Computed values

We ran PBEsol on YLa<sub>5</sub>O<sub>9</sub> [No. 157] and found that its electron effective mass is 1.27 electron masses.

We ran HSE06 on Be<sub>3</sub>HgS<sub>3</sub>Se [No. 160] ([11-20] axis strained uniaxially by -1%) and found that its theoretical smallest direct gap is 2.164 eV.

When Ga7NP3Bi3 [R3m] is calculated with optB88-vdW, the density of states within about 0.4 eV of the Fermi level is 0.199 states/eV per atom.

We ran PET-OMat-S (machine-learned potential) on NiRh<sub>2</sub>Mg<sub>3</sub> [No. 65] and found that its formation energy is -0.4 eV per atom.

When MoSi2 [Cmcm] is calculated with HSEsol, the lowest optical phonon at the zone centre (negative if imaginary) is 158.7 cm⁻¹.

When Au4CuSn3 [Pmm2] is calculated with PBEsol, the formation energy is -0.1 eV per atom.

When HfB [No. 63] is calculated with PBEsol, the density of states within about 0.2 eV of the Fermi level is 0.556 states/eV per atom, the mean Fermi velocity is 4.126 10⁵ m/s, the Drude plasma energy (mean over directions) is 4.940 eV and the resistivity times mean free path, ρλ (mean over directions) is 10.82 10⁻¹⁶ Ω m².

When ordered MgMnSe<sub>0.5</sub>Te<sub>1.5</sub> [No. 115] is calculated with r²SCAN (remark: not the ground state), the magnetic moment is 1.2 μB per atom.

When Au<sub>2</sub>Ba<sub>5</sub>O<sub>8</sub> [No. 139] is calculated with r2SCAN+rVV10, the electron effective mass is 0.53 electron masses.

We ran vdW-DF-cx on Zn8S3Se5 [R3m] and found that its theoretical smallest direct gap is 1.298 eV.

When B20 NiSi [No. 198] ([001] axis strained uniaxially by -1.2%) is calculated with r²SCAN, the density is 6.486 g/cm³, the mean distance to the nearest neighbour is 2.334 Å, the shortest distance from Ni to its first shell of neighbours is 2.334 Å, the longest distance from Ni to its first shell of neighbours is 2.423 Å and the mean transverse strain is 0.527 %. As measured, unstrained NiSi (Pnma) has a density of 5.93 g/cm³.

We ran MN12-L on MoN<sub>2</sub> [No. 194] ([11-20] axis strained uniaxially by -2.4%) and found that its theoretical smallest direct gap is 1.354 eV.

We ran HSE06 on Mg<sub>2</sub>CaAsP [No. 164] (SL with (m, n) = (2, 2)) and found that its theoretical band gap is 2.0 eV.

We ran SCAN+rVV10 on PtS [P42/mmc] (-1.6% biaxial strain in the (110) plane) and found that its theoretical band gap is 0.9 eV. In experiments on unstrained PtS (P42/mmc), the optical gap is 0.8 eV (298 K).

We ran LDA on AuPdZr<sub>4</sub> [No. 123] (remark: without LO-TO splitting) and found that its highest zone-center phonon is 233 cm⁻¹.

We ran r²SCAN on BiLiF<sub>4</sub> [No. 141] and found that its density is 6.086 g/cm³, its mean distance to the nearest neighbour is 2.341 Å, its lattice constant a is 5.403 Å, its lattice constant c is 10.91 Å and its mean distance from the Li site to its 8 nearest neighbours is 2.338 Å.

When orthorhombic PtSi [Pnma] (+6.75% shear strain between [010] and [100]) is calculated with HSE06 (remark: without LO-TO splitting), the highest zone-center phonon is 428 cm⁻¹.

We ran PBEsol on Co<sub>5</sub>Si [No. 38] (remark: doubtful: it relaxed to a cell whose proportions differ from the given one's by over 8%) and found that its theoretical band gap is 0.0 eV.

When Cu<sub>4</sub>As [No. 87] ([110] axis strained uniaxially by -2.4%) is calculated with HSE06, the density of states within about 0.2 eV of the Fermi level is 0.236 states/eV per atom, the energy relative to the unstrained cell is 1.412 meV/atom and the uniaxial stress, positive in tension is -0.831 GPa.

When Ba2Cu2HfSe4S [Cm] is calculated with PBEsol, the bulk modulus is 52 GPa.

We ran PBEsol on Ru<sub>2</sub>ZrGe [No. 123] (remark: doubtful: the k-mesh, or the interpolation on it, may be too coarse) and found that its thermal expansion coefficient across the c axis at 300 K is 6.990 10⁻⁶/K and its thermal expansion coefficient along the c axis at 300 K is 10.07 10⁻⁶/K.

We ran r2SCAN+rVV10 on PdPbS4 [C2/m] (on the lattice of PdSnS4) and found that its theoretical smallest direct gap is 0.890 eV.

When ordered W<sub>0.5</sub>Mo<sub>0.5</sub>GeSi [No. 8] is calculated with SevenNet-0 (machine-learned potential), the formation energy is -0.3 eV per atom.

We ran SevenNet-0 (machine-learned potential) on LaScO3 [R-3] and found that its volume is 15 Å³ per atom. Measurements on LaScO3 (Pnma) find a volume of 13.31 Å³/atom (diffraction).